Q: What does SevenNet-l3i5 (machine-learned potential) give for V4GaS8 (F-43m)?
A: The mean atomic volume is 17.7 Å^3/atom.
Experimentally, it has a volume of 17.34 Å³/atom (diffraction).

Q: What does HSE06@PBE give for a sheet of SrSbSe3 (R-3) (2 layers)?
A: The ionization energy is 6.44 eV.

Q: What does HSE06@PBE give for the (10-11) surface plane of T2-MgAl2C2 (5.2 Å film)?
A: The ionization energy is 4.07 eV.

Q: What does PBE give for a neutral In vacancy in In3GaAs4 (P-43m) (32-atom cell, from the pure elements)?
A: The E_f is 3.23 eV.

Task: estimate the PBE result for TiIrSi2 (Pmn21).
Answer: density of electronic states g(E) within roughly 0.2 eV on either side of the Fermi level 0.517 states/eV per atom

Task: estimate the WC result for MnPd2 (Pnma, #62).
Answer: density of electronic states g(E) within roughly 0.4 eV on either side of the Fermi level 0.493 states/eV per atom and maximum local spin moment 3.972 μ_B
Measurements on it find an ordered moment of 4 μB (orthorhombic, powder, for Mn, sample with 32 at% Mn, neutron diffraction).

Task: estimate the r2SCAN result for the (001) surface of rutile GeO2 (P42/mnm) (5.8 Å film).
Answer: E_vac − E_CBM 5.52 eV

Task: estimate the PBE result for the (10-10) surface plane of 2H-ZnSe (13.8 Å film).
Answer: ionization energy 5.61 eV
When ZnSe (phase not stated) is measured, the ionisation energy is 6.82 eV (photothreshold).

Q: What does PBEsol give for the (001) surface of YSc4N5 (I4/m) (6.8 Å film)?
A: The surface energy is 1.23 J m⁻².

Q: What does LDA give for the (100) surface of MgSb2O6 (P42/mnm) (9.5 Å film) (remark: doubtful: it includes the strain energy of another functional's geometry)?
A: The surface energy is 1.61 J m⁻².

Q: What does AM05 give for a neutral Mo antisite on the Nb site (site 2 of 2) in NbMoN2 (P3m1, #156) (32-atom cell)?
A: The density of electronic states g(E) within roughly 0.4 eV on either side of the Fermi level is 0.334 states/eV per atom.

Task: estimate the PBEsol result for the (100) surface plane of VPtNi (Imm2, #44) (6.6 Å film).
Answer: surface energy 2.77 J m⁻²

Q: What does LDA give for a 2D form of Hf3Se2S3Te (remark: doubtful)?
A: The ionization energy is 5.86 eV.

Q: What does PBE give for a neutral Ga interstitial in ScGa2AlN4 (P-42m) (32-atom cell)?
A: The net spin magnetisation per cell is 1 μ_B and the maximum local spin moment is 0.111 μ_B.

Task: estimate the LDA result for the (010) surface plane of WTiO4 (Cmmm, #65) (6.9 Å film).
Answer: density of electronic states g(E) within roughly 0.2 eV on either side of the Fermi level 0.802 states/eV per atom

Q: What does EAM (force field) give for Mo (Im-3m)?
A: The mean atomic volume is 15.6 Å^3/atom.
In the lab, Mo (Im-3m) shows a volume of 15.57 Å³/atom (diffraction).

Task: estimate the SevenNet-0+D3(BJ) (machine-learned potential) result for a sheet of HfSSe (P21/m) (3 layers).
Answer: cleaving energy 0.44 J m⁻²

Q: What does rev-vdW-DF2 give for Ti2Pd3 (Cmcm, #63)?
A: The density of electronic states g(E) within roughly 0.2 eV on either side of the Fermi level is 0.812 states/eV per atom.

Task: estimate the rVV10 result for ordered Sn0.5Ge0.5Se0.5Te0.25S0.25 (Pm, #6).
Answer: D_calc 5.228 g/cm³, ⟨dNN⟩ 2.688 Å, length of lattice vector a 4.766 Å, unit-cell parameter b 4.099 Å, c-axis length 11.38 Å and lattice angle β of the conventional cell 90.18 °

Task: estimate the PBE result for the (0001) surface plane of Mn3Ir (P63/mmc, #194) (4.0 Å film) (remark: doubtful: it includes the strain energy of another functional's geometry).
Answer: surface energy 2.51 J m⁻²

Q: What does PBE give for defect chalcopyrite ZnAl2Se4?
A: The stiffness matrix element C44 is 33.50 GPa, the Poisson's ratio (Voigt–Reuss–Hill average) is 0.239, the speed of sound (longitudinal, polycrystalline) is 4.116 km s⁻¹, the vt (polycrystal) is 2.410 km s⁻¹ and the Debye temperature from elastic wave velocities is 272.7 K.

Task: estimate the LDA result for the (100) surface plane of VMoCo2Si2 (Pmn21, #31) (7.1 Å film) (remark: doubtful: it includes the strain energy of another functional's geometry).
Answer: surface energy 3.50 J m⁻²

Q: What does PBEsol give for a neutral S vacancy (next to 1 Ga and 2 In) in InGaS2 (Pmn21) (32-atom cell)?
A: The mean outward displacement of first-shell atoms from the defect site is -0.335 Å and the maximum displacement of a host atom from its unrelaxed position is 0.382 Å.

Q: What does PBEsol+D3(BJ) give for ordered RbAuI1.5Cl1.5 (P1, #1) (remark: doubtful: it includes the strain energy of another functional's geometry)?
A: The E_mix (ref. RbAuI3 and RbAuCl3, both C2/m) is 3.634 meV per atom.

Task: estimate the LDA result for the (100) surface plane of ordered MoAs0.5P0.5 (Pmn21, #31) (9.9 Å film) (remark: doubtful: it includes the strain energy of another functional's geometry).
Answer: surface energy 2.15 J m⁻²

Q: What does SevenNet-0 (machine-learned potential) give for a sheet of CdNiTiTe4 (R3m) (1 layer) (remark: doubtful: it includes the strain energy of another functional's geometry)?
A: The formation energy per atom is -0.36 eV atom⁻¹.

Task: estimate the PBEsol result for a Ge dopant on a Sb site in half-Heusler NiMnSb (F-43m, #216) (12.5% Ge).
Answer: length of lattice vector a 5.780 Å, mean distance between the dopant and its 4 nearest neighbours 2.447 Å and relative change in volume per atom -2.015 %

Q: What does HSE06@PBE give for a thin (001)-oriented layer of Na3PS4 (about 14 Å thick (on the ordered crystal's own axes))?
A: The ionization energy is 6.46 eV.

Q: What does HSE06@PBE give for the (101) surface plane of Bi2O2Se (I4/mmm, #139) (7.5 Å film)?
A: The calculated bandgap is 2.49 eV.

Q: What does PET-MAD-S 1.6+D3(BJ) (machine-learned potential) give for a 2D form of ordered In0.5Ga0.5Se (P63mc, #186) (4 layers)?
A: The cleaving energy is 0.31 J m⁻².

Q: What does HSE06@PBE give for the (001) surface of clinopyroxene MgGeO3 (C2/c) (5.1 Å film)?
A: The ionization energy is 7.71 eV.

Q: What does PET-OMat-S (machine-learned potential) give for the (11-20) surface plane of IrNi3 (R-3m, #166) (5.2 Å film)?
A: The surface energy is 2.43 J m⁻².